DFT results

| Compound | Symmetry | System | measured | Functional | Remark | Result |
|---|---|---|---|---|---|---|
| ordered Si$_{0.5}$Ge$_{0.5}$ | #166 | - | - | PET-OMat-S (machine-learned potential) | - | volume 22.0 Å^3/atom |
| S$_{3}$Se$_{5}$Sn$_{3}$Ti | #156 | -0.8% uniaxial strain along [1-100] | - | HISS | doubtful: the cells may differ in a second way, such as a distortion that only some of them made, so their differences needn't come from the stated change | calculated energy gap 1.16 eV |
| PbCdSn2Se4 | Pmmm | - | - | LDA | - | G$_{VRH}$ 30.31 GPa; polycrystalline Young's modulus (Hill) 78.23 GPa; Voigt-Reuss-Hill Poisson ratio ν$_{VRH}$ 0.290; polycrystalline longitudinal elastic wave velocity v$_{l}$ 3.766 km/s; isotropic aggregate V$_{S}$ 2.047 km/s; elastic Debye temperature θ$_{D}$ 232.4 K |
| AuF$_{6}$Ru | #148 | - | - | WC | not the ground state; doubtful: it includes the strain energy of another functional's geometry | formation enthalpy -1.36 eV per atom |
| Ca$_{2}$S$_{3}$Y | #164 | - | - | LDA | - | formation enthalpy -2.33 eV per atom |
| CN$_{2}$Nb$_{2}$Ti | #139 | - | - | r2SCAN | - | density 7.122 g/cm^3; mean NN distance 2.127 Å; a-axis length 3.095 Å; c 13.32 Å; average distance from the Nb site to its 6 nearest neighbors 2.202 Å |
| LiHfPdGa | F-43m | - | - | SOGGA | - | volume 14.9 Å^3/atom |
| LiRhS$_{2}$ | #164 | - | - | rSCAN | - | calculated lowest direct band-gap energy E$_{dir}$ 1.270 eV |
| GaGe$_{2}$S$_{4}$ScSe | #8 | on the lattice of ScGe2SbSeS4 | - | GW (G0W0@r2SCAN) | - | calculated lowest direct band-gap energy E$_{dir}$ 1.508 eV |
| CuHfZnZr | #99 | - | - | PBEsol | without LO-TO splitting | highest optical phonon frequency at Γ 182 1/cm |
| ordered Ga$_{0.5}$Al$_{0.5}$As$_{0.25}$Sb$_{0.75}$ | #156 | -1% biaxial strain in the (11-20) plane | - | PBEsol | - | DOS within ~0.2 eV of E$_{F}$ 0.035 states/eV per atom; strain energy 1.941 meV/atom; mean in-plane stress σ$_{∥}$ (positive = tensile) -1.147 GPa |
| SiV$_{5}$ | #166 | - | - | SevenNet-0 (machine-learned potential) | - | incompressibility 167 GPa |
| AgInS$_{4}$Sn | #82 | - | - | DD-r2SCANH | - | calculated energy gap 2.63 eV |
| Ag$_{2}$GaSScSe$_{3}$ | #1 | - | - | PET-OMAD-S (machine-learned potential) | - | formation enthalpy -0.70 eV per atom |
| BiIn$_{2}$S$_{6}$Sb | #31 | - | - | PBEsol | - | conduction-band effective mass 0.37 mₑ |
| Cd$_{3}$MnSe$_{4}$ | #111 | - | - | DD-RSH-CAM | - | calculated energy gap 2.12 eV |
| Co$_{2}$NbSi$_{2}$ | #139 | - | - | AM05 | - | DOS within ~0.4 eV of E$_{F}$ 0.608 states/eV per atom |
| AgNaSe | #216 | - | - | TASK | - | directionally averaged hole effective mass (harmonic mean) 0.390 mₑ |
| AsCuS | #164 | - | AsCuS (Pnma): volume = 19.35 Å³/atom (298 K, diffraction) | r2SCAN+SOC | - | volume 19.2 Å^3/atom |
| AlNi$_{2}$ | #227 | on the lattice of Ni2In | - | HSE06 | - | DOS within ~0.2 eV of E$_{F}$ 0.788 states/eV per atom; spin polarization near the Fermi level -46.61 %; highest spin moment of any atom 0.619 μB |
| NiCuIn4 | P4/mmm | - | - | rMS-RPBEl | - | volume 20.2 Å^3/atom |
| Ca$_{6}$Se$_{8}$Zr | #225 | at 2 GPa | - | r2SCAN | - | volume 26.2 Å^3/atom |
| cubic CsCdCl3 | Pm-3m | +3% biaxial strain in the (001) plane | unstrained CsCdCl3 (Pm-3m): volume = 28.12 Å³/atom (diffraction) | SevenNet-0+D3(BJ) (machine-learned potential) | - | volume 30.6 Å^3/atom |
| Al$_{2}$I$_{2}$SSe | #2 | - | - | HSE06+D3 | - | calculated lowest direct band-gap energy E$_{dir}$ 2.792 eV |